Computed values

At the r²SCAN+U level, MgHf5V4F30 (R-3) (remark: the magnetic order is undecided) shows a net spin moment of 0.0 μ_B/atom. At the r2SCAN level, NaCa2HSiO4 (P21) shows a net spin moment of 0.0 μ_B/atom. At the HSEsol level, BaBr3Li (#176) shows an atomic volume of 27 Å3/atom. At the r²SCAN+rVV10 level, AgSe2Sm (#166) (remark: 4f moments left out) shows a net spin moment of 0.0 μ_B/atom. According to HSE06, CsBaF3 (R3c) has a net spin moment of 0.0 μ_B/atom. According to PBEsol, Na2C2O5 (P21) has an atomic volume of 12 Å3/atom. At the r²SCAN+U level, F3KTi (#62) shows a formation energy of -3.2 eV atom⁻¹. According to r²SCAN+U, Cl6CrMo (#146) has a net spin moment of 0.0 μ_B/atom. According to r²SCAN+rVV10, LiClO4·3H2O (P63mc) has a net spin moment of 0.0 μ_B/atom. According to r2SCAN, LiMgPO4 (Pnma) has an atomic volume of 10 Å3/atom. In experiments on LiMgPO4 (Pnma), the volume is 10.05 Å³/atom (diffraction). According to HSE06, BiNaO6Ti2 (#146) has a calculated Eg of 4.2 eV. When Bi0.5Na0.5TiO3 (rhombohedral perovskite, R3c) is measured, the band gap is 3.07 eV (powder, UV-vis absorption). According to r²SCAN+rVV10, Cs2CaBr4 (I4/mmm) has a net spin moment of 0.0 μ_B/atom. According to r²SCAN+U, AgF7V (#2) has a D_calc of 3.93 g/cm³ and a signed distance to the hull of all other phases (positive above) of 3 meV per atom. According to r2SCAN, Mg3Ni2Al (Fd-3m) has a net spin moment of 0.0 μ_B/atom. According to r²SCAN+U, FeO3Pb (#99) has a net spin moment of 0.1 μ_B/atom. At the r²SCAN+rVV10 level, Cs2Hg6S7 (P42nm) shows a calculated Eg of 1.0 eV. In the lab, it shows a band gap of 1.61 eV. At the r2SCAN level, CaFe3O5 (#63) shows a D_calc of 5.06 g/cm³, a signed distance to the hull of all other phases (positive above) of 21 meV per atom, a crystal binding energy relative to isolated atoms of 5.35 eV atom⁻¹ and a total density of states (TDOS) at EF of 0.23 per eV per atom. According to HSE06, CrK2Mn2S4 (#72) has an electronic band gap at the HSE06 level of 2.00 eV. According to r²SCAN+rVV10, ferroelectric AsCsH2O4 has an atomic volume of 15 Å3/atom. In the lab, it shows a volume of 15.72 Å³/atom (diffraction). At the r²SCAN+rVV10 level, Cs2Mn4Sb2Sn (#139) shows a net spin moment of 0.0 μ_B/atom. According to r2SCAN, Er3Li2Rh5 (#166) (remark: 4f moments left out) has a net spin moment of 0.0 μ_B/atom. According to r²SCAN+U+rVV10, SrCrTeO6 (C2/c) has a net spin moment of 0.0 μ_B/atom. According to r²SCAN+rVV10, Br6Cs3Sb (#148) has a net spin moment of 0.0 μ_B/atom. According to r2SCAN, EuCl3 (P63/m) has a G of 18 GPa and a Young's modulus of 45 GPa.